## LaBi2O4Cl (P4/mmm)
PBEsol results
mass per unit volume: 7.819 g/cm3
average nearest-neighbor distance ⟨dNN⟩: 2.414 angstrom
a: 3.934 angstrom
unit cell dimension c: 9.006 angstrom
La-site bond length averaged over the 8 nearest neighbours: 2.476 angstrom
measured: a = 3.955, c = 9.127 Å (X-ray and neutron powder diffraction)

## C6H8O5 (P2/c), external pressure of 2 GPa
rVV10 results
cell volume per atom: 7.7 Å^3/atom
measured: C6H8O5 (P2/c) at ambient pressure: volume = 8.54 Å³/atom (203 K, diffraction)

## Pb4SSeTe2 (Imma)
PBEsol results
cell volume per atom: 30.1 Å^3/atom

## Hf6VCrMn8 intermetallic (I4/mmm), keeping the Ti6VCrMn8 lattice
PBEsol results
bulk modulus K: 329 GPa

## Li2PdIn (F-43m)
vdW-DF-cx results
E_f: -0.44 eV atom⁻¹

## CaYPd4Si2P2 (P4mm), [110] axis strained by +3%, remaining dimensions unchanged
SG4 results
calculated band gap: 0.00 eV

## CsCl-type PbSe
MS-B86bl results
cell volume per atom: 26.6 Å^3/atom
measured: PbSe (Fm-3m): volume = 28.45 Å³/atom (120 K, diffraction)

## lanthanum chromium nitride (La3Cr2N6) (I4/mmm), FM spin arrangement
PBEsol results
net magnetization: 0.11 μB/atom

## LuScCu2O2Se2 (P4mm), external pressure of 20 GPa
HSE06 results
calculated minimum direct band gap: 3.011 eV

## Mn2Fe5Al intermetallic (I4/mmm)
HSE12 results
remark: doubtful: it relaxed to a cell whose proportions differ from the given one's by over 8%
net magnetization: 2.89 μB/atom

## ordered TiCoPdGa0.5Al0.5 (P-4m2), keeping the Mn2Co2Pd2GaAl lattice
PBEsol+DMFT results
highest long-lived on-site d-electron moment in the paramagnetic (PM) phase: 0.568 Bohr magnetons
instantaneous d-shell moment (maximum over sites): 1.583 Bohr magnetons
quasiparticle mass renormalization: 1.702

## C26H17F2NO4 (P-1), external pressure of 6 GPa
rVV10 results
longest O–X distance (X = first-shell neighbor): 1.458 angstrom
ΔV/V: -18.56 %